Calculated properties

compound; space group; system; observed; theory; remark; result
trirutile zinc tantalate; -; -; ZnTa2O6 (Pbcn): volume = 11.32 Å³/atom (diffraction); HSE06; -; volume per atom 11.5 Å³/atom
InAl3P4(010) slab; Cm, #8; t_film = 9.8 Å; -; HISS; -; calculated Eg (direct) 2.952 eV
RhCu8(110) slab; I4/mmm, #139; t_film = 5.4 Å; -; r2SCAN; -; "mean distance to the closest neighbouring atom 2.495 Å; extent of the slab's atomic coordinates along the surface normal 3.537 Å; shortest interatomic distance 2.475 Å"
Hg3Se2Te; Pmm2, #25; neutral Se monovacancy (V_Se) (site 1 of 3), 24-atom cell, chemical potentials of the pure elements; -; PBEsol; -; defect formation enthalpy ΔHf 1.77 eV
Ca3Ga2P4; C2/c, #15; -; -; PBEsol; -; volume per atom 21.7 Å³/atom
Cs2AgCoCl6; P-3m1; -; -; PBEsol; -; volume per atom 27.8 Å³/atom
MgZn2WN4(100) slab; I-42m, #121; t_film = 9.4 Å; -; HISS; -; calculated Eg (direct) 1.759 eV
FeCoPd2Ni5; Cm, #8; -; -; r²SCAN+rVV10; -; total magnetic moment per atom 1.03 μB/atom
Bi3PS3; P21/m, #11; -; -; PET-OMat-S (machine-learned potential); -; volume per atom 27.8 Å³/atom
MgV2P2O10; C2/m, #12; -; -; BEEF-vdW; -; largest atomic spin magnetic moment 0.991 μ_B
Zr3AlO; Cmcm, #63; -; -; PBEsol; -; Debye temperature (elastic) 446.2 K
SrCaGa2(110) slab; Amm2, #38; t_film = 9.1 Å; -; MS-PBEl; doubtful: it includes the strain energy of another functional's geometry; surface energy 0.63 J/m²